In the lab, UOS (P4/nmm) shows a volume of 16.48 Å³/atom (diffraction).
Q: What does PBEsol+U give for UOS (space group P4/nmm, tetragonal)?
A: The cell volume per atom is 16.5 Å^3/atom.